rhombohedral ordered PbS0.5Se0.5 (R-3m, rhombohedral), biaxial ε_∥ = -1.5%, (0001) plane by PW91 -> theoretical band gap E_g 0.24 eV; vs experiment: unstrained PbS0.5Se0.5 (alloy, Fm-3m): band gap 0.33 eV (300 K)